Computed values

[HSE06@PBE] rock salt sodium bromide (Fm-3m): calculated widest gap near the Fermi level = 5.154 eV, calculated gap between filled and empty levels = 5.154 eV; vs experiment: band gap = 7.1 eV
[GGA-PBE] Zn2SSe (P-4m2), neutral antisite selenium on the sulfur sublattice, 32-atom supercell: calculated widest gap near the Fermi level = 1.493 eV, calculated gap between filled and empty levels = 1.493 eV
[HSE03] Mg2Zn2SSe3 (P3m1), P substituting for S, 1 in 4: calculated widest gap near the Fermi level = 2.293 eV, calculated gap between filled and empty levels = 0.000 eV, net spin moment of the cell = 1 μB, largest spin moment on one atom = 0.279 μB
[HSE06] HfZrSi2O8 (P-4m2): calculated widest gap near the Fermi level = 4.969 eV, calculated gap between filled and empty levels = 4.969 eV